* Na8CaPd (No. 63): r2SCAN, from the optical spectrum Drude plasma frequency 4.45 eV
* Mg2PdCu3 (No. 194): r2SCAN, from the optical spectrum Drude plasma frequency 6.54 eV
* CaTh4P5 (I4/m): r2SCAN, from the optical spectrum Drude plasma frequency 4.18 eV
* Rb3O (No. 193): r2SCAN, from the optical spectrum Drude plasma frequency 1.97 eV
* Ca3YSe3I (Pm-3m): r2SCAN+rVV10, from the optical spectrum Drude plasma frequency 4.57 eV
* TaNb2N4 (P4/mmm): r2SCAN, from the optical spectrum Drude plasma frequency 7.28 eV
* La2Cd17 (No. 166): r2SCAN, from the optical spectrum Drude plasma frequency 3.69 eV
* LiCu2S2 (No. 122): r2SCAN, from the optical spectrum Drude plasma frequency 3.91 eV
* AlTi7N8 (P4/mmm): r2SCAN, from the optical spectrum Drude plasma frequency 6.12 eV
* Ba2Nb2O5 (No. 123): r2SCAN, from the optical spectrum Drude plasma frequency 4.19 eV
* Hg9Sc2Ge4F24 (P-3): r2SCAN+D4, from the optical spectrum Drude plasma frequency 4.71 eV
* CaTm5MgS8 (No. 71), wavelength: 555, thickness: 200: PBEsol, from the optical spectrum Drude plasma frequency 4.32 eV
* ScZrN2 (P63/mmc): r2SCAN+rVV10, from the optical spectrum Drude plasma frequency 2.77 eV
* Cu2In6O5Br5 (No. 71): r2SCAN, from the optical spectrum Drude plasma frequency 2.41 eV
* MgSc3Ti9N14 (No. 146): r2SCAN, from the optical spectrum Drude plasma frequency 3.38 eV
* SrNd2B15H2 (No. 139): r2SCAN, from the optical spectrum Drude plasma frequency 4.00 eV
* Sr2TiTaO6 (No. 87): r2SCAN, from the optical spectrum Drude plasma frequency 3.49 eV
* β-NiGa, wavelength: 633, thickness: 10: r2SCAN, from the optical spectrum Drude plasma frequency 7.38 eV
* Hg9Al2Ge4F24 (No. 2), wavelength: 633, thickness: 10: r2SCAN+D4, from the optical spectrum Drude plasma frequency 3.60 eV
* Ta4N5 (I4/m): r2SCAN+rVV10, from the optical spectrum Drude plasma frequency 5.38 eV
* Mo8O15N (No. 1), wavelength: 555, thickness: 200: PBEsol, from the optical spectrum Drude plasma frequency 2.62 eV
* LiHf3N4 (No. 221): r2SCAN, from the optical spectrum Drude plasma frequency 5.37 eV
* Na5Cd12In12 (No. 217): r2SCAN, from the optical spectrum Drude plasma frequency 3.51 eV
* CaLa2Bi2HfO4 (No. 38): r2SCAN, from the optical spectrum Drude plasma frequency 4.41 eV
* LiPd2Al4 (No. 227): r2SCAN, from the optical spectrum Drude plasma frequency 7.36 eV
* AlB2-type MgB2 (P6/mmm), wavelength: 633, thickness: 10: r2SCAN, from the optical spectrum Drude plasma frequency 7.10 eV [experiment: plasma energy 6.3 eV (roughly, along c, from the spectral weight below 1.7 eV, at room temperature, by ellipsometry and reflectivity, on a single crystal)]
* AcTiO3 (No. 221): r2SCAN, from the optical spectrum Drude plasma frequency 3.37 eV
* MgHf4S8 (F-43m): r2SCAN+rVV10, from the optical spectrum Drude plasma frequency 2.91 eV
* La7Pt3 (No. 186): r2SCAN, from the optical spectrum Drude plasma frequency 1.78 eV
* Rh3Te4 (No. 194): r2SCAN, from the optical spectrum Drude plasma frequency 3.32 eV
* DyThNi4 (Pmmm): r2SCAN, from the optical spectrum Drude plasma frequency 3.14 eV
* TaNbS4 (R3m): r2SCAN, from the optical spectrum Drude plasma frequency 2.90 eV